hexagonal delafossite copper scandium oxide / GLLB-SC / theoretical minimum direct band gap 4.836 eV; vs observed: CuScO2 (3-layer polytype, R-3m): optical gap 3.88 eV (powder, UV-vis absorption spectra)
K3Bi (potassium bismuthide) (Fm-3m), at a pressure of 2 GPa / DFT-r2SCAN / theoretical Eg 1.16 eV
OsSbSe (P21/c), (001)-plane biaxial strain: +2.4%, cell clamped out of plane / DFT-PBEsol / ΔE vs. the undeformed cell 24.80 meV per atom / mean in-plane stress σ∥ (positive = tensile) 8.122 GPa
Sn3Zn3As4 (P-42m) / DFT-r2SCAN / average volume per atom 25.6 A^3/atom
NbW3S4Se4 (Pm), +0.75% axial strain in the [010] direction / GFN1-xTB (tight binding) / DOS within ~0.4 eV of EF 0.310 states/eV per atom / ΔE vs. the undeformed cell 0.468 meV per atom / uniaxial tensile stress (negative in compression) 1.104 GPa
monoclinic gallium(III) sulfide, shear strain of +6.75% between the [100] and [010] directions / DFT-PBE / ΔE vs. the undeformed cell 6.405 meV per atom / σ_shear 1.317 GPa
RuOS (Pmn21) / HSE06@PBE / theoretical Eg 2.79 eV
ScBi2FeO6 (R3) / mBJ / maximum site-projected spin moment 4.118 μ_B
portlandite CaH2O2, biaxial ε∥ = -0.75%, (0001) plane / rSCAN / directionally averaged hole effective mass (harmonic mean) 1.306 m_0
Hg2AsI (R3m), +1.6% biaxial strain in the (0001) plane / DFT-PBEsol / average volume per atom 34.2 A^3/atom
CdZn3S4 (P3m1) / DFT-PBEsol / lattice parameter a 3.854 Å / cell length c 12.74 Å / crystal density 4.426 g/cm³ / mean nearest-neighbor separation 2.339 Å / shortest Cd nearest-neighbour distance 2.464 Å / first-shell Cd bond distance (max.) 2.501 Å
KLiSe (P4/nmm) / r2SCAN+D3(BJ) / static dielectric constant 7.4
ScGaO3 (C2/m) / SevenNet-l3i5 (machine-learned potential) / average volume per atom 11.4 A^3/atom
W2MoGe2Si4 (Cm) / MACE-MPA-0 (machine-learned potential) / K0 240 GPa
TaMoSeTe3, two-dimensional crystal, +0.5% in-plane uniaxial strain perpendicular to the shortest lattice vector / MACE-MPA-0 (machine-learned potential) / ΔE vs. the undeformed cell 0.169 meV per atom / σ2D (uniaxial, tensile positive) 0.294 N/m
MoS2 (molybdenum disulphide), two-dimensional crystal / BLYP / conduction-band effective mass 0.46 m_0
Mn5Pt2Pd3 (P2/m), biaxial ε∥ = +3.6%, (010) plane / DFT-r2SCAN / magnetization M 2.29 μB/atom
In2B2PAs3 (R3m) / DFT (LDA) / crystal density 5.479 g/cm³ / mean nearest-neighbor separation 2.196 Å / lattice parameter a 3.702 Å / cell length c 38.84 Å / average B-site bond length (4 nearest neighbors) 2.171 Å
Ti2CN (P4/mmm) / DFT-PBE / average volume per atom 9.9 A^3/atom
Hf2ZrCN (R3m), biaxial ε∥ = -1%, (0001) plane / DFT-PBEsol / DOS within ~0.2 eV of EF 0.702 states/eV per atom / ΔE vs. the undeformed cell 3.200 meV per atom / mean in-plane stress σ∥ (positive = tensile) -3.668 GPa
Ir2PtNiSi4 (Pm), biaxial ε∥ = -2%, (001) plane / PET-OMat-S (machine-learned potential) / ΔE vs. the undeformed cell 11.66 meV per atom / mean in-plane stress σ∥ (positive = tensile) -6.749 GPa
NbMo2N3 (P-6m2), biaxial ε∥ = -0.5%, (10-10) plane / DFT-PBEsol / DOS within ~0.4 eV of EF 0.421 states/eV per atom / ΔE vs. the undeformed cell 1.162 meV per atom / mean in-plane stress σ∥ (positive = tensile) -3.543 GPa
ScB5N6 (P-6m2) / PBE+D3(BJ) / average volume per atom 10.2 A^3/atom
ZrSi2 (Fddd) / DFT-r2SCAN / ΔEf -0.53 eV per atom; vs observed: ZrSi2 (C49, Cmcm): formation enthalpy -159 kJ/mol, or -0.549 eV/atom (298 K)